Computed values

NiSr3N2O (P4/mmm) (ε_biax = +1.5% in the (001) plane) was studied in M06-SX, where its calculated Eg equals 2.8 eV.
Ga8Te5Se3 (Pm) (Pm configuration, 19% heteroatomic pairs) was studied in HSE06+D3, where its calculated Eg equals 1.2 eV.
Cu2BaO2 (I4_1/amd) (ε_biax = +1.5% in the (110) plane) was studied in HSE06, where its calculated Eg equals 2.8 eV.
Within LC-ωPBE, lithium bifluoride (LiHF2) (R-3m) is found to have a calculated Eg of 16.3 eV.
K2TeAt6 (I4/m) was studied in r²SCAN+rVV10, where its calculated Eg equals 1.4 eV.
PbZnSi4N2 (P-6m2) was studied in r2SCAN, where its calculated Eg equals 0.0 eV.
C7Cl5N (Pc) was studied in rVV10, where its calculated Eg equals 2.8 eV.
PbNb4C2 (R-3m) was studied in HSE06, where its calculated Eg equals 0.0 eV.
C19H14F6N2 (P-1) (P = 0.5 GPa) was studied in DD-RSH-CAM, where its calculated Eg equals 4.5 eV.
sodium hydride (NaH) (P6_3mc) (using the AgH cell parameters) was studied in HSE06, where its calculated Eg equals 5.2 eV.
As measured, SnSe (Pnma) has a band gap of 0.9 eV (approximate). Within r²SCAN+rVV10, orthorhombic tin monoselenide (Pnma) is found to have a calculated Eg of 0.9 eV.
Al3InSb2As2 (R3m) (ε_biax = -2.25% in the (0001) plane) was studied in r²SCANh, where its calculated Eg equals 0.6 eV.
Within sX-LDA, ZnCdLa2Sb2O2 (P-4m2) is found to have a calculated Eg of 0.9 eV.
KLaBaS3 (Cmcm) (using the BaLaAgS3 cell parameters) was studied in B3LYP, where its calculated Eg equals 2.7 eV.
SnNi2Sr2Si3 (Cm) (+1.5% axial strain in the [100] direction) was studied in HSE06, where its calculated Eg equals 0.0 eV.
Al2Ni8P (Immm) was studied in PBEsol+DMFT, where its calculated Eg equals 0.0 eV.
Within HSE06, NbAlHfN3 (P3m1) is found to have a calculated Eg of 0.0 eV.
Within SOGGA, AgCuInGaSe4 (I-4) is found to have a calculated Eg of 0.0 eV.
HfNi6Ge4 (P-6m2) was studied in HSE06, where its calculated Eg equals 0.0 eV.
Within HSE06+D3(BJ), SnZr2SSe5 (Cm) (ε_biax = +0.8% in the (001) plane) is found to have a calculated Eg of 0.5 eV.
Within HSE06+D3, C6H8As2O4S (P2_1/m) (remark: doubtful: two programs disagree under rVV10) is found to have a calculated Eg of 1.8 eV.
Measurements on GaP0.2As0.8 (alloy, F-43m) find a band gap of 1.65 eV (300 K, direct, electroreflectance). Within r2SCAN, Ga5PAs4 (Imm2) is found to have a calculated Eg of 1.2 eV.
Within TPSSh, CrSeBr (C2/m) is found to have a calculated Eg of 1.7 eV.
CdSn2PbS4 (P2/m) was studied in PBEsol, where its calculated Eg equals 0.0 eV.
In the lab, SiO2 (P3221) shows a band gap of 9.0 eV (quartz, approximate). Within optB86b-vdW, α-quartz silica is found to have a calculated Eg of 5.9 eV.
CdZnTe2 (P-4m2) (+1.5% axial strain in the [110] direction) was studied in HSE06, where its calculated Eg equals 1.7 eV.
C18H15NO2 (P2_1) was studied in M08-SO, where its calculated Eg equals 7.3 eV.
Pb3SeO6 (R-3) was studied in DD-r²SCANH, where its calculated Eg equals 3.1 eV.
GePbC2 (P3m1) was studied in revTPSS, where its calculated Eg equals 0.0 eV.
TaLaSr2O6 (C2/m) (ε_biax = -2% in the (001) plane) was studied in PBEsol, where its calculated Eg equals 3.5 eV.
As measured, unstrained Ar (solid, Fm-3m) has a band gap of 14.16 eV. Within DSH, fcc argon (ε_biax = -0.8% in the (111) plane) (remark: doubtful: the differences between the cells may be largely numerical noise or rounding) is found to have a calculated Eg of 14.7 eV.
In experiments on WS2 (P-6m2), the optical gap is 2.02 eV (film, 1 layer, photoluminescence band centre). Within HSE06+D3, tungsten disulfide (WS2) (P-6m2) is found to have a calculated Eg of 1.8 eV.